Simulation summary

## CsSc(SeO3)2 (Pnma, No. 62)
optB88-vdW results
formation energy: -1.92 eV/atom

## anosovite-type tantalum(V) nitride
revPBE results
volume: 13.1 Å³/atom
measured: volume 12.82 Å³/atom (diffraction)

## delafossite cuprous chromite
RPBE results
calculated least direct gap: 1.60 eV
measured: smallest direct gap 3.24 eV (powder, 295 K, diffuse reflectance)

## tetragonal scheelite bismuth vanadate
GGA-PBEsol results
lattice constant a: 5.107 Å
lattice constant c: 11.575 Å
measured: a = 5.147, c = 11.722 Å (tetragonal scheelite type)

## beta-manganese monoboride
revPBE+D3 results
lattice constant a: 5.372 Å
lattice constant b: 2.953 Å
lattice constant c: 4.070 Å
measured: a = 5.56, b = 2.977, c = 4.145 Å (diffraction, on the paper's own axes)

## tetragonal pentamolybdenum trisilicide (I4/mcm, No. 140)
revPBE results
net magnetic moment: 0.00 μB/atom

## CsBiGeS4 (P21/c, No. 14)
r²SCAN+D4 results
lattice constant a: 6.580 Å
lattice constant b: 6.889 Å
lattice constant c: 19.132 Å
cell angle β: 111.54 degrees

## cesium tetrachlorocuprate (Pnma, No. 62)
vdW-DF3-opt2 results
elastic constant C33: 28.7 GPa
elastic constant C44: 2.0 GPa
elastic constant C66: 4.5 GPa